With mBEEF, we obtain for Er3InO in No. 221 a net magnetic moment of 1.48 μB/atom.
Calculations on Y4NbV3Si4 in I-42m with DFT-r2SCAN (remark: doubtful: two programs disagree under PBEsol) yield a net magnetic moment of 0.26 μB/atom.
With r2SCAN+D3(BJ), we obtain for CaMgVI6 in No. 149 (biaxial ε_∥ = +1%, (0001) plane) a net magnetic moment of 0.33 μB/atom.
Calculations on Mn2Fe2Ni in No. 107 (under uniaxial strain of -0.5% in the [001] direction) with DFT-HSE06 yield a net magnetic moment of 3.10 μB/atom.
Calculations on Hf3VN in No. 221 (same cell size and shape as Hf3TiN) with DFT-HSE06 yield a net magnetic moment of 0.40 μB/atom.
Calculations on TaTiCrRu in No. 99 with BEEF-vdW yield a net magnetic moment of 0.13 μB/atom.
With DFT-r2SCAN, we obtain for RuCo2Ni2 in No. 166 (under biaxial strain of +1.6% in the (0001) plane, other dimensions fixed) a net magnetic moment of 1.07 μB/atom.
Calculations on HfVI6 in No. 12 with mBEEF yield a net magnetic moment of 0.00 μB/atom.
With DFT-PBEsol, we obtain for VNi2Zn in P4/mmm (on the lattice of VRu2Zn) a net magnetic moment of 0.29 μB/atom.
Calculations on PtNi5 in No. 187 (under biaxial strain of +1.5% in the (0001) plane, other dimensions fixed) with PBEsol+SOC yield a net magnetic moment of 0.61 μB/atom.
With LAK, we obtain for rutile VO2 in P42/mnm (+1% uniaxial strain along [110]) a net magnetic moment of 0.33 μB/atom.
With DFT-PBEsol, we obtain for Co5Pd in No. 164 (at 5 gigapascals) a net magnetic moment of 1.42 μB/atom.
With LAK, we obtain for MnFe2Al in Fm-3m (remark: not the ground state) a net magnetic moment of 2.21 μB/atom. Measurements on it find a saturation moment per atom of 0.3425 μB (2 K, spontaneous magnetization).
Calculations on Co3RhFe2Ga2 in Fmmm with r2SCAN+rVV10 yield a net magnetic moment of 1.26 μB/atom.
With DFT-r2SCAN, we obtain for TbTlSe2 in R-3m a net magnetic moment of 1.50 μB/atom.
Calculations on ZrRuFePb in No. 216 (same cell size and shape as ZrRuFeSn) with AM05 yield a net magnetic moment of 0.00 μB/atom.